DFT results

When the magnesium scandium tin oxide MgSc₂SnO₆ (R3) is calculated with r2SCAN (remark: without LO-TO splitting), the highest zone-center phonon frequency is 649 cm⁻¹. We ran SOGGA on the lead lanthanum bismuth oxide Pb₂LaBiO₆ (C2/m) (remark: without LO-TO splitting) and found that its highest zone-center phonon frequency is 618 cm⁻¹. When Ca2ZrPdO6 (Fm-3m) is calculated with PBEsol (remark: without LO-TO splitting), the highest zone-center phonon frequency is 854 cm⁻¹. We ran PBEsol on PbHgSSe (P3m1) (remark: without LO-TO splitting) and found that its highest zone-center phonon frequency is 199 cm⁻¹. When TiW5Al2 (P-4m2) is calculated with EAM (force field) (remark: without LO-TO splitting), the highest zone-center phonon frequency is 388 cm⁻¹. When Pt2SiSn (Fdd2) is calculated with r2SCAN (remark: without LO-TO splitting), the highest zone-center phonon frequency is 338 cm⁻¹. We ran rVV10 on C₃H₅AuClN (P2₁/m) (at 2 GPa) (remark: without LO-TO splitting) and found that its highest zone-center phonon frequency is 3068 cm⁻¹. We ran PET-OMat-S+D3(BJ) (machine-learned potential) on CS14 (R-3m) (at 3 GPa) (remark: without LO-TO splitting) and found that its highest zone-center phonon frequency is 1517 cm⁻¹. We ran LDA on Fe2Mn (Cmcm) (remark: without LO-TO splitting) and found that its highest zone-center phonon frequency is 300 cm⁻¹. When Ti4SiC2N3 (R3m) is calculated with PET-OMat-S (machine-learned potential) (remark: without LO-TO splitting), the highest zone-center phonon frequency is 690 cm⁻¹. When Sc₄RhAg₃ intermetallic (P4/mmm) is calculated with PBEsol (remark: without LO-TO splitting), the highest zone-center phonon frequency is 251 cm⁻¹. When MgNbRuAl intermetallic (F4̄3m) is calculated with PBEsol (remark: without LO-TO splitting), the highest zone-center phonon frequency is 367 cm⁻¹. We ran PET-OMat-S+D3(BJ) (machine-learned potential) on C5H8Cl8V2O5 (P21/c) (remark: without LO-TO splitting) and found that its highest zone-center phonon frequency is 3148 cm⁻¹. We ran r2SCAN on distorted-rutile niobium(IV) oxide (I4₁/a) (-0.5% biaxial strain in the (001) plane) (remark: without LO-TO splitting) and found that its highest zone-center phonon frequency is 781 cm⁻¹. When carbon dioxide (Pnma) (at 4 GPa) is calculated with rVV10 (remark: without LO-TO splitting), the highest zone-center phonon frequency is 2339 cm⁻¹. Measurements on CO2 (alpha-CO2 (cubic), Pa-3) find a highest zone-centre phonon of 2344 cm⁻¹ (film, 65 K, infrared transmission spectroscopy). We ran LDA on the potassium iridium sulfide KIrS₂ (P3̄m1) (remark: without LO-TO splitting) and found that its highest zone-center phonon frequency is 352 cm⁻¹.